First-principles data

When YZrCo2Al [Imm2] is calculated with DFT-LDA, the mean density of states in a window of roughly ±0.4 eV centred on E_F is 0.986 states/eV per atom.
We ran HSE06 hybrid DFT on SnCs2GeCl2Br4 [Cm] (superlattice with a 1 + 1 repeat) and found that its calculated VBM–CBM gap is 0.77 eV.
We ran HSE06 hybrid DFT on Y4GePTe2 [Cmmm] and found that its formation energy per atom is -1.48 eV atom⁻¹.
When Al4Co6NiFe [Pmmm] (superlattice with a 1 + 1 repeat) is calculated with PET-OMat-S (machine-learned potential), the compression modulus is 177 GPa.
We ran DFT-LDA on NbRu2Zn [P4/mmm] and found that its mean density of states in a window of roughly ±0.4 eV centred on E_F is 0.610 states/eV per atom.
We ran LAK on Zr4CN2 [I-4m2] and found that its calculated VBM–CBM gap is 0.00 eV.
We ran DFT (PBEsol) on Mn4Co2SnSi [P-4m2] (2 + 2 superlattice) (remark: doubtful) and found that its formation energy per atom is -0.20 eV atom⁻¹.
We ran DFT-LDA on Ni3Fe2Ca [P6/mmm] and found that its net spin moment is 1.18 μB per atom.
We ran BLYP on AuCdTi2 [P2_1/m] (superlattice with a 4 + 4 repeat) and found that its mean density of states in a window of roughly ±0.4 eV centred on E_F is 0.821 states/eV per atom.
We ran DFT (PBEsol) on Mg4S2SeTe [P-4m2] and found that its effective mass of electrons is 0.24 m_0.
We ran SevenNet-0 (machine-learned potential) on FeVMnSi [F-43m] (superlattice with a 1 + 1 repeat) (remark: not the ground state) and found that its Hill-averaged shear modulus G_H is 23.23 GPa, its aggregate Young's modulus Y (VRH) is 66.54 GPa, its elastic tensor component C11 is 168.4 GPa, its elastic tensor component C12 is 160.3 GPa, its elastic tensor component C44 is 59.48 GPa and its ω_max(Γ) of the simulation cell is 305.9 1/cm.
We ran PBEsol+SOC on Al4NiPt2Co [Pmmm] and found that its mean density of states in a window of roughly ±0.4 eV centred on E_F is 0.464 states/eV per atom, its largest local magnetic moment (spin contribution) is 0.638 μB and its highest atom-resolved orbital moment m_L in absolute value is 0.033 μB.
We ran DFT-LDA on an atomically thin sheet of Te2Se (2L, parallel orientation, Te eclipsing Te) (remark: doubtful: a label or description may not fit the structure that was computed) and found that its adhesion energy between the two layers is 0.350 J m⁻².
As measured, MgS (Fm-3m) has a volume of 17.61 Å³/atom (diffraction). When wurtzite magnesium sulfide is calculated with r2SCAN meta-GGA, the atomic volume is 22.6 Å³ per atom.
We ran r2SCAN meta-GGA on Pb2Pd2SeS [Pc] (superlattice with a 2 + 2 repeat) and found that its average distance from S to its 4 nearest neighbors is 2.552 angstrom and its average distance from Se to its 4 nearest neighbors is 2.623 angstrom.
We ran PET-OMAD-S (machine-learned potential) on BaAg2Pd [Cmcm] and found that its formation energy per atom is -0.23 eV atom⁻¹.
We ran DFT (PBEsol) on InCuCoCr [P4/nmm] (superlattice with a 1 + 1 repeat) and found that its net spin moment is 0.85 μB per atom.
When Cu4RhTi [F-43m] is calculated with HSE06 hybrid DFT, the Hill-averaged shear modulus G_H is 28.97 GPa, the aggregate Young's modulus Y (VRH) is 82.18 GPa, the elastic tensor component C11 is 260.6 GPa, the elastic tensor component C12 is 120.5 GPa, the elastic tensor component C44 is 14.50 GPa and the Hill-averaged Poisson ratio is 0.418.
When MgSnPAs [Cc] is calculated with HSEsol, the calculated VBM–CBM gap is 1.59 eV.
We ran SevenNet-0 (machine-learned potential) on In2Zn2As2SeS [Pm] (superlattice with a 1 + 1 repeat) and found that its Hill-averaged shear modulus G_H is 17.28 GPa, its aggregate Young's modulus Y (VRH) is 45.99 GPa, its Hill-averaged Poisson ratio is 0.331, its polycrystalline longitudinal elastic wave velocity v_l is 3.722 km/s, its polycrystalline transverse sound velocity is 1.872 km/s and its elastic-constant Debye temperature T_D is 210.6 K.
When SnNiLaGe [Cmcm] is calculated with r2SCAN meta-GGA, the atomic volume is 21.5 Å³ per atom.
We ran rev-vdW-DF2 on Bi2Sn2Te3Se3 [P-1] (superlattice with a 2 + 2 repeat) and found that its formation energy per atom is -0.28 eV atom⁻¹.
We ran DFT (PBEsol) on AgCdZn4NiFe [Pmm2] (superlattice with a 2 + 2 repeat) and found that its average distance from Ag to its 12 nearest neighbors is 2.686 angstrom.
When WFeP2 [P6_3/mmc] is calculated with PET-OMat-S (machine-learned potential), the compression modulus is 182 GPa.